We ran r²SCAN on Ca2As2O7 (space group No. 11) and found that its average volume per atom is 15 Å³ per atom.
We ran PBE0 on W2Zr2C3 (space group No. 12) and found that its average volume per atom is 13 Å³ per atom.
As measured, YOF (R-3m) has a band gap of 7.2 eV (powder). We ran HSE on tetragonal YOF and found that its computed direct band gap is 6.89 eV.
We ran HSE on CsAs3O6 (space group No. 15) and found that its computed direct band gap is 5.10 eV and its D_calc is 2.82 g cm⁻³.
When Ca2SrBr2F4 (space group No. 139) is calculated with r2SCAN+U, scaled to measurement, the r2SCAN+U-derived photon energy of Mn(II) emission is 2.30 eV.
We ran r2SCAN+rVV10 on a (0001)-oriented Y4Te3S3 surface (space group No. 160) and found that its surface energy γ is 0.1 J/m2.
We ran r2SCANh on LiBa3LuSi2N6 (space group Cc) and found that its average volume per atom is 17 Å³ per atom.
We ran r2SCAN+rVV10 on Ba4As2Br (space group No. 166) and found that its computed band-gap energy is 0.0 eV.
When CrPbO4 (P21/c) is measured, the band gap is 2.3 eV (monazite, monoclinic P21/n, optical absorption). When CrPbO4 (space group No. 14) is calculated with r²SCAN, the computed band-gap energy is 2.1 eV.
We ran r²SCAN on a (0001)-oriented Tc3ReO surface (space group No. 164) and found that its work function is 7.2 eV.
We ran HSE on Ti2CaSrO6 (space group No. 26) and found that its computed direct band gap is 3.93 eV and its computed band gap with SOC is 3.88 eV.
When a (001)-oriented Ga3CuNi2Y6Lu6Ge6 surface (space group No. 11) is calculated with RPBE, the nitrogen adsorption energy calculated with the RPBE functional is -0.95 eV.